When Ca2Pt2Zn (Immm, no. 71) is calculated with r2SCAN, the volume is 20.9 Å³/atom.
We ran r2SCAN on C15 NbBe2 and found that its volume is 11.6 Å³/atom.
We ran HSE06 on Si2O3(SO4) (C222_1, no. 20) and found that its volume is 14.8 Å³/atom.
When K2AuSb (Cmcm) is calculated with PBE, the volume is 35.1 Å³/atom.
When LuIrBi (F-43m, no. 216) is calculated with PBE, the volume is 24.3 Å³/atom.
When Hf4C3Br2 (P-3m1, no. 164) is calculated with r2SCAN+rVV10, the volume is 16.1 Å³/atom.
We ran HSE06 on LaTiO2N (lanthanum titanium oxynitride) (I2_12_12_1, no. 24) and found that its volume is 12.2 Å³/atom.
As measured, TlSb (Pm-3m) has a volume of 28.76 Å³/atom (diffraction). We ran r2SCAN+rVV10 on TlSb (Pm-3m) and found that its volume is 28.3 Å³/atom.
When Li2ZrSe3 (P6_3/mcm, no. 193) is calculated with PBE, the volume is 21.1 Å³/atom.
When Rb2Hg(TeO3)2 (R-3m) is calculated with r2SCAN+rVV10, the volume is 18.8 Å³/atom.
When LaFeSiO5 (C2/c, no. 15) is calculated with r2SCAN, the volume is 12.1 Å³/atom.
We ran r2SCAN+U on RbCrCl3 (Cc) and found that its volume is 26.3 Å³/atom.
When CsBiF4 (P63/mmc) is calculated with HSE06, the volume is 20.0 Å³/atom.
In the lab, CoSO4 (Pnma) shows a volume of 11.45 Å³/atom (diffraction). When CoSO4 (cobalt sulfate) (Cmcm, no. 63) is calculated with r2SCAN+U, the volume is 11.2 Å³/atom.
In the lab, CaC2 (P-1) shows a volume of 16.32 Å³/atom (diffraction). When CaC2 (calcium carbide) (Immm, no. 71) is calculated with r2SCAN, the volume is 16.4 Å³/atom.
In the lab, KYS2 (R-3m) shows a volume of 25.54 Å³/atom (293 K, diffraction). We ran r2SCANh on KYS2 (R-3m) and found that its volume is 25.8 Å³/atom.
Experimentally, LaBO3 (P21/m) has a volume of 12.86 Å³/atom (diffraction). When H-lanthanum borate is calculated with PBE, the volume is 13.1 Å³/atom.
Measurements on ZrO2 (Pca21) find a volume of 11.28 Å³/atom (diffraction). When ferroelectric orthorhombic zirconia is calculated with r2SCAN, the volume is 11.4 Å³/atom.
When Mg3Ag (P6_3/mmc, no. 194) is calculated with r2SCAN, the volume is 19.8 Å³/atom.
Experimentally, Na2SnTeO6 (P21/c) has a volume of 11.35 Å³/atom (diffraction). We ran r2SCAN on Na2SnTeO6 (P-31c, no. 163) and found that its volume is 13.2 Å³/atom.
We ran r2SCAN on LiSc2Rh (Fm-3m, no. 225) and found that its volume is 17.5 Å³/atom.
We ran PBE on SmIrGe (Pnma, no. 62) and found that its volume is 19.7 Å³/atom.
When Co2Se3S12 (R3, no. 146) is calculated with PBE, the volume is 26.1 Å³/atom.
When HfNi2Zn (Fm-3m, no. 225) is calculated with r2SCAN, the volume is 13.6 Å³/atom.